Calculated properties

| crystal | symmetry | case | functional | remark | result | experiment |
|---|---|---|---|---|---|---|
| 1T-HfSe2 | P-3m1 | sheet, 4 layers | HSE06 | - | ionization potential (IP) 5.9 eV | - |
| HgSiN2 | P3m1 | (11-20) surface, 9.4 Å film | PBE | doubtful: the cells may differ in a second way, such as a distortion that only some of them made, so their differences needn't come from the stated change | E_vac − E_CBM 4.5 eV | - |
| 2H-SnS2 | P-3m1 | - | HSE06+D3(BJ) | - | calculated max. energy gap near E_F 2.310 eV; calculated ε(lowest unoccupied) − ε(highest occupied) 2.310 eV | band gap 2.48 eV (2H polytype, hexagonal layered, single crystal, 0 K, FTIR optical absorption) |
| ordered AlP₀.₈As₀.₂ (11-20) surface | R3m | 7.9 Å slab | LAK | - | E_vac − E_CBM 4.1 eV | - |
| K2Na3Cl5 | I4/mmm | - | PBEsol | without LO-TO splitting | maximum zone-center phonon frequency (no LO-TO splitting) 231 1/cm | - |
| SnSi₂Ge₃ (010) surface | Cm | 4.0 Å slab, dangling bonds saturated with H | HSE06 | - | E_vac − E_CBM 2.6 eV | - |
| In₃PAs₂ | I-4m2 | neutral interstitial As, biaxially strained by -1.5% in the (001) plane, cell of 30 atoms | revPBE | doubtful: the moment doesn't fit the electron count, so bands are partly filled on this k-mesh | calculated ε(lowest unoccupied) − ε(highest occupied) 0.000 eV | - |
| SnGeSi (100) surface | C2/m | 18.7 Å slab, dangling bonds saturated with H | PBEsol | - | ionization potential (IP) 4.2 eV | - |